First-principles data

Crystal, Symmetry, Case, Method, Computed band gap Eg [eV], measured
Si3C2Ge, I-4m2, -, DFT (PBE), 0.00, -
Ir2SbAsS2, P2_1, "(001) surface plane, 5.9 Å thick", PBE0@PBE, 1.63, -
cubic aluminum monophosphide, -, "(110) surface plane, 7.8 Å thick", DFT-LDA, 1.37, "bulk AlP (zincblende, F-43m): band gap 2.52 eV (300 K, indirect)"
CsRb2TaO8, I-42m, -, PBE0@PBE, 6.48, -
W2Co2BP, Pmn2_1, "(010) surface plane, 17.5 Å thick", DFT (PBE), 0.00, -
Zr3TiO8, P-43m, -, GLLB-SC, 5.71, -
Fe2Co, Fmmm, -, WC, 0.00, -
NaI, Fm-3m, "(110) surface, 11.3 Å film", DFT (PBEsol), 3.19, bulk NaI (Fm-3m): band gap 6.0 eV
B20 cobalt monosilicide, -, "(001) surface plane, 6.7 Å thick", DFT (PBE), 0.00, -
Pb2SnS2Se, P3m1, "(11-20) surface, 6.4 Å film", HSEsol, 0.89, -
rutile tin(IV) oxide, -, "(001) surface plane, 8.0 Å thick", PBEsol+D3, 0.56, bulk SnO2 (P42/mnm): band gap 3.5 eV (approximate)
ScInN2, P4/mmm, -, DFT (PBE), 0.31, -
CsTaTe3, P6_3/mmc, "(10-10) surface plane, 20.7 Å thick", WC, 0.00, -
CsCl-type LiAg, -, "(110) surface plane, 11.1 Å thick", PW91, 0.00, -
AlYO3, P3m1, "(11-20) surface plane, 9.9 Å thick", DFT (PBE), 2.85, -
GeSb2SeTe3, R3m, -, rev-vdW-DF2, 0.25, -